First-principles data

r2SCAN meta-GGA gives BeCu₂SnTe₄ (I4̄, tetragonal) (-2.4% strain along [100], no Poisson relaxation) a lowest optical phonon at the zone centre (negative if imaginary) of 57.86 cm⁻¹.
r2SCAN meta-GGA predicts that Cu2TlAlTe4 (I-42m) has a density of 6.141 g/cm³, a mean distance to the nearest neighbour of 2.632 Å, a lattice constant a of 6.196 Å, a lattice constant c of 12.24 Å and a mean distance from the Tl site to its 4 nearest neighbours of 2.903 Å.
HSE06 hybrid DFT predicts that FeGeN2 (P63/mmc) has an energy of formation of 0.51 eV per atom.
GGA-PBEsol predicts that ruthenium(III) oxide (C2/c, monoclinic) has a mean distance from the Ru site to its 6 nearest neighbours of 2.043 Å.
r2SCAN+rVV10 predicts that Mo3SnS7Te (P3m1) (-0.5% uniaxial strain along [1-100]) has a density of states within about 0.4 eV of the Fermi level of 0.079 states/eV per atom.
GGA-PBEsol gives BeMgP₄Pb₂ (I4̄, tetragonal) a bulk modulus of 61 GPa.
PBEsol+DMFT gives C₂Ru (Immm, orthorhombic) a calculated band gap of 0.00 eV.
r2SCAN0 predicts that Zn5SeTe4 (Imm2) has a calculated band gap of 2.99 eV.
BLYP gives CdPb₄Te₅ (I4/m, tetragonal) a volume of 37.0 Å³ per atom.
HSE06 hybrid DFT predicts that Mg₅O₆Zn (P6̄m2, hexagonal) (under 2 GPa) has a calculated band gap of 4.46 eV.
GFN1-xTB (tight binding) gives AsGa₄N₃ (P3m1, trigonal) a volume of 15.7 Å³ per atom.
GGA-PBEsol gives indium arsenate (I4₁/a, tetragonal) an elastic constant C33 of 169.8 GPa, an elastic constant C44 of 36.50 GPa, a Poisson's ratio (Hill average) of 0.353, a longitudinal speed of sound in a polycrystal of 5.931 km/s, a transverse speed of sound in a polycrystal of 2.824 km/s and an elastic Debye temperature of 426.1 K.
GGA-PBEsol gives Cd₄PbS₃Se₂ (C2/m, monoclinic) (remark: doubtful: the gap is so narrow that the bands may be inverted) a hole mass (harmonic mean over directions) of 0.370 m_e.
GGA-PBEsol gives 2H-silver aluminate (+3.38% shear deformation between [112̄0] and [0001]) (remark: without LO-TO splitting) a top optical phonon of 781 cm⁻¹. Measurements on unstrained AgAlO2 (3-layer polytype, R-3m) find a highest zone-centre phonon of 711 cm⁻¹ (powder, Raman).
HSE06+D3(BJ) predicts that AsBi₃F₄O₄ (P1, triclinic) (remark: without LO-TO splitting) has a top optical phonon of 763 cm⁻¹.
rev-vdW-DF2 gives δ-AuSn (P6₃/mmc, hexagonal) (-1% strain applied along the [0001] axis) a calculated band gap of 0.00 eV. Experiment gives unstrained AuSn (B8_1, P63/mmc) a band gap of 0 eV (a metal, no gap).
GGA-PBEsol predicts that LaSSbSr (R3m, rhombohedral) has a volume of 30.5 Å³ per atom.
MS0 predicts that Ag2ZnSiTe4 (I-4) has a calculated smallest direct gap of 0.949 eV.
OFR2 predicts that Ag₄O₄PbSr (C2, monoclinic) has a calculated band gap of 1.81 eV.
rev-vdW-DF2 gives Br₅CaITh (P1, triclinic) (remark: doubtful: it includes the strain energy of another functional's geometry) an energy of mixing from CaThI6 and CaThBr6 in the C2/m structure of 1.674 meV/atom.
r2SCAN meta-GGA gives Ga2AlAs3 (P3m1) (+3.6% biaxial strain in the (0001) plane, other dimensions held) (remark: without LO-TO splitting) a top optical phonon of 363 cm⁻¹.
HISS gives copper (+1% strain applied along the [001] axis) a calculated band gap of 0.00 eV. Experimentally, unstrained Cu (Fm-3m) has a band gap of 0 eV (a metal, no gap).
HISS gives 2H-tungsten diselenide (P6₃/mmc, hexagonal) a calculated band gap of 1.56 eV. Experiment gives WSe2 (P63/mmc) a band gap of 1.3 eV (2H, time-resolved ARPES).
DD-r2SCANH predicts that IrSSb (Pca2₁, orthorhombic) has a calculated smallest direct gap of 2.229 eV.